When Al7SiSr2 (P-4m2) is calculated with r2SCAN, the D(E) averaged from about 0.4 eV below to about 0.4 eV above EF is 0.268 states/eV per atom. We ran r2SCAN on the (010) surface of RbBr2Cl (Cm) (5.1 Å film) and found that its VBM depth below vacuum is 6.90 eV. When Pd substituting for Cd in Ag2CdSiS4 (Pmn21) (1 in 4) is calculated with r2SCAN, the computed widest gap in the density of states around EF is 1.206 eV and the computed energy separation between the highest filled and lowest empty states is 0.206 eV. Measurements on undoped Ag2CdSiS4 (Pmn21) find a band gap of 2.56 eV (powder, diffuse reflectance). When As2MgScZn (P3m1) is calculated with PBEsol, the D(E) averaged from about 0.4 eV below to about 0.4 eV above EF is 0.444 states/eV per atom. When substitutional Cl on the Te site (Cl_Te) (6-fold site) in As2GeTe4 (R-3m) (1 of 16 replaced) is calculated with rVV10, the substitution energy E_sub is -0.79 eV. We ran PBEsol on a neutral vacancy on the Ni sublattice (V_Ni) in Cs2NiPt2Se4 (Fmmm) (36-atom supercell, referenced to the pure elements) and found that its E_f is 1.47 eV. When a slab model of the (010) surface of argentic fluoride (approximately 11 Å thick, with Br on the outermost F sites) is calculated with optB88-vdW, the E_vac − EF is 6.46 eV. We ran PBEsol on Nb2W2Mo3 (C2/m) and found that its average volume per atom is 16.0 Å³/atom. We ran r2SCAN on MnRuScSi2 (I-4m2) and found that its magnetization M is 0.57 μB/atom. When a neutral Si-on-C antisite defect (Si_C) in ordered Nb2CSi0.5Sn0.5 (P-6m2) (32-atom host supercell) is calculated with r²SCAN+SOC, the D(E) averaged from about 0.4 eV below to about 0.4 eV above EF is 0.442 states/eV per atom. We ran HSE12 on TiNbSi (Ima2) and found that its D(E) averaged from about 0.4 eV below to about 0.4 eV above EF is 0.418 states/eV per atom. We ran HSE03 on substitutional Zn on the Mg site (Zn_Mg) in Cu5Mg (P6/mmm) (1 of 6 replaced) and found that its D(E) averaged from about 0.4 eV below to about 0.4 eV above EF is 0.283 states/eV per atom.